First-principles data

| compound | symmetry | case | expt. | theory | remark | result |
|---|---|---|---|---|---|---|
| KPd₂H | Fd3̄m | - | - | mBEEF | - | calculated minimum direct energy gap 0.809 eV |
| YCuS2 | P2/m | - | - | PET-OMat-S (machine-learned potential) | - | bulk modulus B_0 67 GPa |
| β-TaNO | P21/c | +1.6% biaxial strain in the (010) plane | unstrained TaNO (P21/c): smallest direct gap = 2.67 eV (powder, optical) | PBEsol | - | calculated minimum direct energy gap 2.223 eV |
| CsKAg₂Te₂ | P3̄m1 | - | - | PBEsol | - | c13 11.33 GPa; c33 26.54 GPa; c44 12.03 GPa; isotropic Poisson ratio (VRH) 0.257; longitudinal wave velocity of the polycrystalline aggregate 2.988 km s⁻¹; v_t (polycrystal) 1.708 km s⁻¹ |
| zinc-blende SiGe | F-43m | -0.5% uniaxial strain along [110] | - | GFN1-xTB (tight binding) | - | average volume per atom 23 Å3/atom |
| Ga₃NPSb | P3m1 | at 8 GPa | - | HSEsol | - | calculated energy gap 0.0 eV |
| Zn2NH | R-3m | - | - | LDA | without LO-TO splitting | highest-frequency Γ mode without LO–TO splitting 731 cm^-1 |
| MgCd₄Se₅ | R3m | - | - | AM05 | - | electron band mass 0.09 m_0 |